Formula  Symmetry  Case  measured  Method  Remark  Volume [Å³ per atom]
AgAl5Cu2Ni2  C2/m  biaxially strained by +1.2% in the (010) plane  -  GGA-PBEsol  -  14.1
C10H18Br2N4S2Sn  P-1  +2.4% uniaxial strain along [010]  unstrained C10H18Br2N4S2Sn (P-1): volume = 11.75 Å³/atom (293 K, diffraction)  rVV10  doubtful: the cells may differ in a second way, such as a distortion that only some of them made, so their differences needn't come from the stated change  11.4